Calculated properties

KYS2 [I41/amd]
functional: r2SCAN
bulk modulus: 51 GPa

V9GaSn2 [P-3c1], (10-12) surface
functional: r2SCAN
work function: 3.92 eV

LiFe6Ge4 [R-3m]
functional: r2SCAN
largest atomic moment: 2.58 μB
magnetisation: 0.00 T
size of the spin polarisation at Fermi level: 0.00 %
lead of parallel spins over the best other order: -30 meV per magnetic atom

Be4P2S (102) [I-4m2]
functional: r2SCAN
remark: may be polar
surface energy: 0.83 J/m2

NbVO5 [Pnma]
functional: r2SCAN
volume: 14.8 Å³/atom

MnFeB2 (001) [Amm2]
functional: r2SCAN
surface energy: 2.55 J/m2

Ti6Mn6Co3Ga2Si [P-3m1]
functional: r2SCAN
formation energy: -0.29 eV/atom

TiW3Si2 [P3212]
functional: r2SCAN
formation energy: -0.34 eV/atom

Zn2InRuO6 [R3]
functional: r2SCAN
shear modulus: 70 GPa
Young's modulus: 187 GPa

SrLa5Ni2N6 [P4/mmm]
functional: r2SCAN
remark: the magnetic order is undecided
largest atomic moment: 0.52 μB
magnetisation: 0.00 T
size of the spin polarisation at Fermi level: 0.00 %
lead of parallel spins over the best other order: -1 meV per magnetic atom

Ni3AlSn [P-3m1]
functional: r2SCAN
volume: 13.5 Å³/atom

MgVBe2 [P3m1]
functional: r2SCAN
remark: the magnetic order is undecided
net magnetic moment: 0.00 μB/atom

Bi2Mg8Te5 [I-4m2]
functional: HSE06
calculated band gap: 1.47 eV

TiCo5Bi [Pmmn]
functional: r2SCAN
remark: the magnetic order is undecided
largest atomic moment: 1.95 μB
magnetisation: 0.79 T
size of the spin polarisation at Fermi level: 47 %
lead of parallel spins over the best other order: 0.0 meV per magnetic atom

Pd2Si [I4/mmm]
functional: r2SCAN
volume: 15.3 Å³/atom
experimental value: Pd2Si (P-62m): volume = 13.94 Å³/atom (diffraction)

CuInSn2SiN4 [P-1]
functional: r²SCAN+rVV10
volume: 14.8 Å³/atom

GaMo2O6 [P42/mnm], double counting: following, bands: r2scan, kelvin: 600
functional: r²SCAN+DMFT at 600 K
magnetic ions' share of the states at the poorer edge of the gap by DMFT, taken as 0 if there is no gap or a wide band sets it: 0.00 %

MgNiAl5 [P4/mmm]
functional: r2SCAN
volume: 16.1 Å³/atom

NiV2Cl6 [R-3]
functional: r²SCAN+U
formation energy: -1.42 eV/atom

MgSb2S4 [Fd-3m]
functional: TASK
calculated excess of the least direct gap over the band gap in TASK: 0.35 eV

La14Cr14O39 [C2]
functional: r²SCAN+U
density: 6.67 g/cm³
energy above competing phases: 48 meV/atom

Sr3BiMnFeTa2O12 [Cc]
functional: HSE06
mean altermagnetic splitting in HSE06: 0.066 eV

BeSnAsP [Cc]
functional: r2SCAN
formation energy: -0.27 eV/atom

Ge3N4 (100) [Pnma]
functional: r2SCAN
surface energy: 1.33 J/m2